ordered TaSe0.75S1.25 [P3m1, trigonal] by rVV10 → bulk modulus 45 GPa
chalcopyrite copper indium telluride, -3% [100] uniaxial strain by r²SCAN → volume 30.1 Å³ per atom [expt.: unstrained CuInTe2 (I-42d): volume = 29.33 Å³/atom (diffraction)]
GaFe2Y2 [Immm, orthorhombic] by PBEsol → bulk modulus 96 GPa
zincblende indium phosphide [F-43m, cubic], +1.6% [110] uniaxial strain by r²SCAN+D3(BJ)-ATM → energy relative to the unstrained cell 1.849 meV/atom, uniaxial stress, positive in tension 1.445 GPa
CsTlO2 [R-3m], -1.5% biaxial strain in the (0001) plane by PBEsol (remark: without LO-TO splitting) → top optical phonon 412 cm⁻¹
AlCu2 [C2/m, monoclinic] by r²SCAN → mean distance from the Cu site to its 12 nearest neighbours 2.608 Å
Bi2Co2VTi [P-4m2, tetragonal] by BLYP → volume 19.1 Å³ per atom
Mo2Si [P4/nmm, tetragonal] by WC → density of states within about 0.2 eV of the Fermi level 0.761 states/eV per atom
SrBa2H3O3Br3 [R3, rhombohedral] by PBEsol → hole mass (harmonic mean over directions) 1.198 m_e, shear modulus (Hill average) 11.31 GPa, Young's modulus (Hill average) 30.54 GPa, highest zone-centre vibration of the computed cell 3587 cm⁻¹, energy of mixing from SrHOBr and BaHOBr in the P3m1 structure -2.957 meV/atom, Poisson's ratio (Hill average) 0.350
ordered Nb4Al0.5Ga0.5Ge [P422, tetragonal] by HSE12s → volume 16.9 Å³ per atom
Mo3AsP2 [R32, rhombohedral] by LAK (remark: doubtful: it includes the strain energy of another functional's geometry) → energy of mixing from MoP and MoAs in the P-6m2 structure 20.82 meV/atom
SnOsNbLi [F-43m, cubic] by HSE03 → volume 15.7 Å³ per atom
NbAgAu [P63/mmc] by r²SCAN-L → calculated band gap 0.00 eV
GaPt2Y3 [P4/mmm, tetragonal] by LDA → volume 20.6 Å³ per atom
AgLu2Mg [Fm-3m, cubic] by AM05 → energy of formation -0.12 eV per atom
NiNb4 [Fmmm, orthorhombic], P = 4 GPa by r²SCAN (remark: without LO-TO splitting) → top optical phonon 253 cm⁻¹
ordered In0.5Ga0.5As0.5P0.5 [P-4m2, tetragonal] by HISS → calculated smallest direct gap 1.670 eV
beta-tellurium trioxide, +1.6% [0001] uniaxial strain by r²SCAN+D3(BJ) → energy relative to the unstrained cell 2.012 meV/atom, uniaxial stress, positive in tension 3.669 GPa
Fe6Al3VSi2 [Cmmm], +1.6% uniaxial strain along [001] by PET-OMat-S (machine-learned potential) (remark: without LO-TO splitting) → top optical phonon 379 cm⁻¹
Ba2SrMoO6 [Fm-3m] by PBEsol (remark: without LO-TO splitting) → top optical phonon 816 cm⁻¹
Tl2MgCaBr5Cl [P1, triclinic] by MACE-MPA-0 (machine-learned potential) → energy of formation -1.59 eV per atom
GaNb4Si [I422, tetragonal] by r²SCAN (remark: without LO-TO splitting) → top optical phonon 386 cm⁻¹
Pd3Na2O4 [Immm, orthorhombic], +2% [001] uniaxial strain by r²SCAN → lowest optical phonon at the zone centre (negative if imaginary) 74.29 cm⁻¹
Au2YMg2 [I4/mmm, tetragonal] by MACE-MPA-0 (machine-learned potential) (remark: without LO-TO splitting) → top optical phonon 307 cm⁻¹
AlHf2C [R-3m, rhombohedral] by r²SCAN → resistivity times mean free path, ρλ (along c) 65.92 10⁻¹⁶ Ω m²
MgRb4P2 [R-3m, rhombohedral] by HSE06 → bulk modulus 15 GPa
CoRhSrP2 [I-4m2, tetragonal] by PBEsol → density of states within about 0.2 eV of the Fermi level 0.745 states/eV per atom, shear modulus (Hill average) 46.32 GPa, Young's modulus (Hill average) 119.5 GPa, elastic constant C11 189.0 GPa, elastic constant C12 67.96 GPa, elastic constant C13 68.19 GPa
ordered ScTlS0.5Se1.5 [P3m1, trigonal] by PBEsol → mean electron mass 0.88 electron masses
RuMg2H6 [Fm-3m, cubic] by HSE06 → calculated band gap 4.42 eV
Ni2Cu2PdSc [Imm2, orthorhombic] by r²SCAN+rVV10 → density of states within about 0.4 eV of the Fermi level 0.732 states/eV per atom, energy of mixing from ScPdNi4 and ScPdCu4 in the F-43m structure -9.896 meV/atom
InSr3O [Pm-3m, cubic] by BEEF-vdW → density of states within about 0.2 eV of the Fermi level 0.891 states/eV per atom
MnNi5 [P-6m2] by PBEsol → calculated band gap 0.00 eV